{"compound": "La3AcO4Cl4", "space_group": "Pmm2", "method": "hybrid DFT (HSE06)", "theoretical band gap [eV]": 5.8}
{"compound": "WMoSe2S2", "space_group": "P-6m2", "lab value": "WMoSe2S2 (alloy, P63/mmc): optical gap = 1.74 eV (nanostructure, UV-Vis absorbance)", "method": "hybrid DFT (HSE06)", "theoretical band gap [eV]": 1.3}
{"compound": "Sm3B4N", "space_group": "R-3m", "method": "DFT (PBE)", "remark": "4f levels left out", "theoretical band gap [eV]": 0.0}
{"compound": "GaTi2TaO8", "space_group": "Pmmm", "method": "DFT (r2SCAN)", "theoretical band gap [eV]": 1.9}
{"compound": "GaSCl", "space_group": "I4_1md", "method": "DFT (PBE)", "theoretical band gap [eV]": 2.5}
{"compound": "MnInAlTe4", "space_group": "I-4", "method": "hybrid DFT (HSE06)", "theoretical band gap [eV]": 2.0}
{"compound": "CsCr3O8", "space_group": "P-3", "method": "DFT (r2SCAN)", "theoretical band gap [eV]": 1.4}
{"compound": "Ba6Nb2O11", "space_group": "P1", "method": "DFT (PBE)", "theoretical band gap [eV]": 3.2}
{"compound": "Ba6NiSnGe", "space_group": "Immm", "method": "DFT (PBE)", "theoretical band gap [eV]": 0.0}
{"compound": "CoCrF6", "space_group": "P21/c", "method": "r²SCAN+U", "theoretical band gap [eV]": 1.1}
{"compound": "MgBe2H6", "space_group": "C2/c", "method": "hybrid DFT (HSE06)", "theoretical band gap [eV]": 5.9}
{"compound": "BaN2 (barium pernitride)", "space_group": "C2/c", "method": "hybrid DFT (HSE06)", "theoretical band gap [eV]": 0.0}
{"compound": "BaBe2N2", "space_group": "Pmc21", "method": "hybrid DFT (HSE06)", "theoretical band gap [eV]": 1.5}
{"compound": "Rb3AlSb2", "space_group": "Ibam", "method": "hybrid DFT (HSE06)", "theoretical band gap [eV]": 1.2}
{"compound": "Tl2TeBr6", "space_group": "P4/mnc", "lab value": "optical gap = 2.06 eV (optical)", "method": "DFT (r2SCAN)", "theoretical band gap [eV]": 2.3}
{"compound": "SrHgTe2", "space_group": "C2/m", "method": "hybrid DFT (HSE06)", "theoretical band gap [eV]": 1.8}
{"compound": "RhNb3S6", "space_group": "P6_322", "method": "DFT (r2SCAN)", "theoretical band gap [eV]": 0.0}
{"compound": "Ca2Ru(CN)4", "space_group": "P-1", "method": "DFT (r2SCAN)", "theoretical band gap [eV]": 0.0}
{"compound": "CoBeB", "space_group": "P-62m", "method": "DFT (r2SCAN)", "theoretical band gap [eV]": 0.0}
{"compound": "KHfF5", "space_group": "Pnma", "method": "DFT (r2SCAN)", "theoretical band gap [eV]": 7.7}
{"compound": "SrCa2H4Te", "space_group": "P4/mmm", "method": "hybrid DFT (HSE06)", "theoretical band gap [eV]": 1.1}
{"compound": "Cu2Al4Te7", "space_group": "C2", "method": "hybrid DFT (HSE06)", "theoretical band gap [eV]": 2.1}
{"compound": "LiCuO", "space_group": "Cmme", "method": "hybrid DFT (HSE06)", "theoretical band gap [eV]": 2.4}
{"compound": "AgCoP2Se6", "space_group": "P-31c", "system": "start: r²SCAN", "method": "GW (G₀W₀@r²SCAN)", "theoretical band gap [eV]": 1.1}